DFT results

PtCu<sub>4</sub> intermetallic in Immm, no. 71 by DFT-PBEsol (remark: without LO-TO splitting) => top zone-centre optical mode 239 cm^-1
Al<sub>3</sub>P<sub>2</sub>As in P3m1, no. 156 by MACE-MPA-0 (machine-learned potential) (remark: without LO-TO splitting) => top zone-centre optical mode 430 cm^-1
Na<sub>2</sub>Pt intermetallic in P6<sub>3</sub>/mmc, no. 194, biaxially strained by +1% in the (10-10) plane by DFT-PBE (remark: without LO-TO splitting) => top zone-centre optical mode 217 cm^-1
O3-RhNaO<sub>2</sub>, under biaxial strain of +1.5% in the (0001) plane, other dimensions fixed by DFT-PBEsol (remark: without LO-TO splitting) => top zone-centre optical mode 496 cm^-1
ordered CoGe<sub>0.5</sub>Si<sub>0.5</sub> in P2<sub>1</sub>, no. 4, uniaxial strain ∥ [001]: -1.2% by DFT-PBEsol (remark: without LO-TO splitting) => top zone-centre optical mode 427 cm^-1
InAlAsBi in R3m, no. 160 by SevenNet-l3i5 (machine-learned potential) (remark: without LO-TO splitting) => top zone-centre optical mode 286 cm^-1
wurtzite MgO, biaxially strained by +2.25% in the (0001) plane by DFT-PBEsol (remark: doubtful: it relaxed to a cell whose proportions differ from the given one's by over 8%; without LO-TO splitting) => top zone-centre optical mode 591 cm^-1; vs experiment: unstrained MgO (rocksalt, Fm-3m): highest zone-centre phonon = 396 cm⁻¹ (single crystal, 300 K, infrared spectroscopic ellipsometry)
rutile TiO<sub>2</sub> in P4<sub>2</sub>/mnm, no. 136, -2.4% [001] uniaxial strain, lateral dimensions fixed by DFT-PBE (remark: without LO-TO splitting) => top zone-centre optical mode 793 cm^-1; vs experiment: unstrained TiO2 (rutile, P42/mnm): highest zone-centre phonon = 826 cm⁻¹ (B2g, highest Raman-active mode)
NbPt<sub>2</sub>Al<sub>3</sub> intermetallic in Pmc2<sub>1</sub>, no. 26 by PET-OMat-S (machine-learned potential) (remark: without LO-TO splitting) => top zone-centre optical mode 373 cm^-1
AlGa<sub>2</sub>P<sub>2</sub>Sb in P3m1, no. 156 by DFT (LDA) (remark: without LO-TO splitting) => top zone-centre optical mode 406 cm^-1
3C-GaP, uniaxial strain ∥ [110]: +2% by DFT-r2SCAN (remark: without LO-TO splitting) => top zone-centre optical mode 362 cm^-1; vs experiment: unstrained GaP (F-43m): highest zone-centre phonon = 366 cm⁻¹ (300 K, infrared reflectivity)
Sc3AlN4 in Cmmm, +2% uniaxial strain along [001] by DFT-PBEsol (remark: without LO-TO splitting) => top zone-centre optical mode 684 cm^-1
TaMo<sub>2</sub> intermetallic in I4/mmm, no. 139 by DFT-PBEsol (remark: without LO-TO splitting) => top zone-centre optical mode 276 cm^-1
Li<sub>3</sub>TlTe<sub>3</sub> (lithium thallium telluride) in Pm-3m, no. 221 by DFT-PBE (remark: without LO-TO splitting) => top zone-centre optical mode 172 cm^-1
LaTaO<sub>4</sub> (lanthanum tantalum oxide) in P-4m2, no. 115 by MACE-MPA-0+D3(BJ) (machine-learned potential) (remark: without LO-TO splitting) => top zone-centre optical mode 668 cm^-1; vs experiment: LaTaO4 (P21/c): highest zone-centre phonon = 832 cm⁻¹ (polycrystal, 97.5% dense, infrared reflectivity fit)
TiSiO4 in P-3m1 by MACE-MPA-0 (machine-learned potential) (remark: without LO-TO splitting) => top zone-centre optical mode 1086 cm^-1
NbW<sub>3</sub> intermetallic in P2/m, no. 10 by SevenNet-0 (machine-learned potential) (remark: without LO-TO splitting) => top zone-centre optical mode 190 cm^-1
tetragonal GaAgS<sub>2</sub> by PET-OMAD-S (machine-learned potential) (remark: without LO-TO splitting) => top zone-centre optical mode 349 cm^-1; vs experiment: highest zone-centre phonon = 368.3 cm⁻¹ (E(TO) mode)
ordered W<sub>0.5</sub>Mo<sub>0.5</sub>N in Pmm2, no. 25, uniaxial strain ∥ [010]: +1.5% by SevenNet-l3i5 (machine-learned potential) (remark: without LO-TO splitting) => top zone-centre optical mode 523 cm^-1
zinc-blende ZnSe, biaxially strained by -1% in the (001) plane by DFT-PBEsol (remark: without LO-TO splitting) => top zone-centre optical mode 213 cm^-1; vs experiment: unstrained ZnSe (zinc blende, F-43m): highest zone-centre phonon = 205 cm⁻¹ (powder, 300 K, Raman scattering)
La<sub>2</sub>ScAlO<sub>6</sub> (lanthanum scandium aluminum oxide) in P4/mmm, no. 123 by DFT (LDA) (remark: without LO-TO splitting) => top zone-centre optical mode 778 cm^-1
NaZn<sub>2</sub>Al<sub>2</sub> intermetallic in I4/mmm, no. 139 by DFT-PBEsol (remark: without LO-TO splitting) => top zone-centre optical mode 379 cm^-1
ZrSe<sub>2</sub> (zirconium selenide), 2D sheet, uniaxial strain ε<sub>xx</sub> = -2.4%, x ∥ shortest lattice vector by MACE-MPA-0 (machine-learned potential) (remark: without LO-TO splitting) => top zone-centre optical mode 241 cm^-1
ordered Si<sub>0.5</sub>Ge<sub>0.5</sub> in R-3m, no. 166, biaxially strained by -1.5% in the (11-20) plane by Tersoff (force field) (remark: without LO-TO splitting) => top zone-centre optical mode 522 cm^-1; vs experiment: Si0.5Ge0.5 (diamond-type random alloy, Fd-3m): highest zone-centre phonon = 490 cm⁻¹ (film, 300 K, Raman scattering)
ordered Na<sub>0.5</sub>Li<sub>0.5</sub>TaO<sub>3</sub> in Pmm2, no. 25 by SevenNet-0 (machine-learned potential) (remark: without LO-TO splitting) => top zone-centre optical mode 846 cm^-1
Sb<sub>2</sub>STe<sub>2</sub>, 2D sheet by PBE+D3 (remark: without LO-TO splitting) => top zone-centre optical mode 224 cm^-1
Ga2PAs in P3m1 by GFN1-xTB (tight binding) (remark: without LO-TO splitting) => top zone-centre optical mode 327 cm^-1
Mn<sub>3</sub>AlC (manganese aluminum carbide) in Pm-3m, no. 221 by DFT-PBEsol (remark: doubtful; without LO-TO splitting) => top zone-centre optical mode 760 cm^-1
Pb<sub>3</sub>Si<sub>5</sub> (lead silicide) in Amm2, no. 38 by DFT (LDA) (remark: without LO-TO splitting) => top zone-centre optical mode 443 cm^-1
Cu<sub>2</sub>CN<sub>2</sub> in I4/mmm, no. 139 by DFT-r2SCAN (remark: without LO-TO splitting) => top zone-centre optical mode 1999 cm^-1
HfSiSe in P4/nmm, +2% biaxial strain in the (001) plane, other dimensions held by PET-OMat-S (machine-learned potential) (remark: without LO-TO splitting) => top zone-centre optical mode 317 cm^-1
AlGaNP in P3m1, no. 156 by DFT (LDA) (remark: without LO-TO splitting) => top zone-centre optical mode 684 cm^-1